DFT results

According to r²SCAN, intermetallic BaCuGa (No. 62) has a cell volume per atom of 24.1 Å3/atom.
According to r²SCAN, the iron vanadium nitride FeV2N3 (No. 187) has a cell volume per atom of 8.5 Å3/atom.
At the r2SCAN+rVV10 level, Sr3Sn2Se5 (C2) shows a cell volume per atom of 29.5 Å3/atom.
At the r²SCAN level, Rb9ScRh8Sn12O42 (P-1) shows a cell volume per atom of 16.7 Å3/atom.
According to r2SCAN+rVV10, the magnesium zinc telluride Mg2ZnTe3 (No. 9) has a cell volume per atom of 31.6 Å3/atom.
At the r²SCAN level, the cesium scandium telluride Cs2Sc9Te12 (No. 162) shows a cell volume per atom of 32.2 Å3/atom.
According to r2SCAN+rVV10, intermetallic Pd4Pt9Hg4Bi10 (No. 2) has a cell volume per atom of 21.8 Å3/atom.
At the r2SCAN+rVV10 level, LiAlTeSe (No. 33) shows a cell volume per atom of 26.3 Å3/atom.
According to r²SCAN, Mo2OsB2 (P4/mbm) has a cell volume per atom of 11.1 Å3/atom.
At the r²SCAN level, the lanthanum oxide La3O (No. 193) shows a cell volume per atom of 29.3 Å3/atom.
At the r²SCAN level, K2ZnGeO4 (No. 29) shows a cell volume per atom of 15.2 Å3/atom.
According to r²SCAN, intermetallic NaNi2Pt4Au3 (No. 166) has a cell volume per atom of 15.4 Å3/atom.
According to LDA, Sc2Zr17Cu6Ga3Si25S4 (No. 38) has a cell volume per atom of 15.8 Å3/atom.
At the r²SCAN level, the zirconium arsenide Zr12As13 (No. 166) shows a cell volume per atom of 20.5 Å3/atom.
According to r2SCANh, NaBiS2 (P41212) has a cell volume per atom of 24.1 Å3/atom.
According to r²SCAN, Zr4W3Mo3Re2 (P-6m2) has a cell volume per atom of 18.1 Å3/atom.
At the GGA-PBEsol level, the palladium beryllium phosphide Pd3Be2P (No. 123) shows a cell volume per atom of 13.4 Å3/atom.
At the r2SCAN+rVV10 level, La2ON (I41/amd) shows a cell volume per atom of 17.6 Å3/atom.
At the HSE level, Be6Ga8AlSi6B3N24 (No. 1) shows a cell volume per atom of 8.9 Å3/atom.
At the r²SCAN level, K9BaO(CN2)4F (No. 3) shows a cell volume per atom of 18.4 Å3/atom.
In the lab, TiCr2 (P63/mmc) shows a volume of 14.05 Å³/atom (diffraction). At the r²SCAN level, C14 TiCr2 (spin-restricted) shows a cell volume per atom of 13.2 Å3/atom.
According to HSE, the hafnium titanium oxide HfTi2O6 (No. 60) has a cell volume per atom of 10.4 Å3/atom.
At the LDA level, the nickel gold tin telluride Ni11AuSn4Te8 (No. 194) shows a cell volume per atom of 18.4 Å3/atom.
According to r2SCANh, Ge53Te (F-43m) has a cell volume per atom of 23.3 Å3/atom.